Cu$_4$Sn$_2$Sr (I4/mcm, no. 140) was studied in HSE06, where its atomic volume equals 18.9 Å3/atom.
Within PBEsol, GeNi$_7$ (P$\bar{6}$m2, no. 187) is found to have a near-Fermi-level density of states (DOS, window half-width ≈ 0.2 eV) of 1.549 states/eV per atom, a near-E$_F$ spin polarization of -59.75 %, a largest atomic spin magnetic moment of 0.531 Bohr magnetons, an E$_{MCA}$ (positive: easy axis, negative: easy plane) of 0.015 meV/atom, an E$_{MCA}$/V (easy axis positive) of 0.218 MJ/m³ and an orbital moment of the most magnetic element of 0.028 Bohr magnetons.
Within r2SCAN, Si$_6$VW$_2$ (Immm, no. 71) (pressurized to 12 GPa) is found to have a distance from Si to its farthest first-shell neighbor of 2.627 angstrom and a volumetric change of -4.852 %.
Within LDA, Ni$_2$Y$_2$Zn (Immm, no. 71) is found to have an atomic volume of 17.1 Å3/atom.
AlCoCr (I4mm, no. 107) was studied in RPA@r²SCAN, where its enthalpy of formation equals -0.14 eV/atom.
Within HSE06, ordered CaHf$_{0.5}$Ti$_{0.5}$O$_3$ (I4/m, no. 87) (+0.8% uniaxial strain parallel to [100]) is found to have an atomic volume of 12.0 Å3/atom.
ordered Ge$_{0.875}$Si$_{0.125}$ (P$\bar{4}$m2, no. 115) (-1% uniaxial strain parallel to [100]) was studied in LDA, where its total energy per atom referenced to zero strain equals 0.944 meV/atom and its σ$_{uniaxial}$ (tensile > 0) equals -1.369 GPa.
CdKO$_2$Rb (I4mm, no. 107) (-1.5% equibiaxial strain in (001)) was studied in revTPSS, where its directional harmonic mean hole mass ⟨1/m$_h$*⟩⁻¹ equals 2.067 mₑ, its total energy per atom referenced to zero strain equals 1.559 meV/atom and its half-trace of the in-plane stress tensor (compression negative) equals -0.601 GPa.
Within r2SCAN, AlPt$_2$ (Pmma, no. 51) (-1.5% equibiaxial strain in (001)) is found to have an a of 16.13 angstrom, a unit-cell parameter b of 3.865 angstrom, a unit cell dimension c of 5.540 angstrom, a volumetric mass density of 16.05 g/cm^3, an average nearest-neighbor distance of 2.580 angstrom and a shortest Al–neighbor distance in the first coordination shell of 2.502 angstrom. In experiments on AlPt2 (Pmma), a = 16.297, b = 3.921, c = 5.439 Å (on the paper's own axes).
Within rev-vdW-DF2, Cl$_2$O$_2$Se (Fdd2, no. 43) is found to have an enthalpy of formation of -0.37 eV/atom.
Cu2HgSnS3Te (Cm) (+3.6% shear strain between [001] and [010]) was studied in HSE06 (remark: doubtful), where its calculated band-gap energy equals 0.51 eV.
Within r2SCAN, Cl$_3$Eu (P6$_3$/m, no. 176) is found to have a magnetic moment of 1.50 μB/atom.
Within RPA@r²SCAN, cubic perovskite O$_3$PbZr is found to have an enthalpy of formation of -2.64 eV/atom.
Cl$_2$FPb (I4/mmm, no. 139) was studied in HSE06, where its enthalpy of formation equals -1.25 eV/atom.
Within r2SCAN, C$_4$SiTa$_2$Zr (R3m, no. 160) is found to have an atomic volume of 11.0 Å3/atom.
ordered CrTa$_{0.5}$Nb$_{0.5}$C$_2$ (R3m, no. 160) (30% unlike-species pairs, R3m ordering) was studied in r2SCAN, where its volumetric mass density equals 8.693 g/cm^3, its average nearest-neighbor distance equals 2.149 angstrom, its a equals 3.112 angstrom and its unit cell dimension c equals 58.19 angstrom.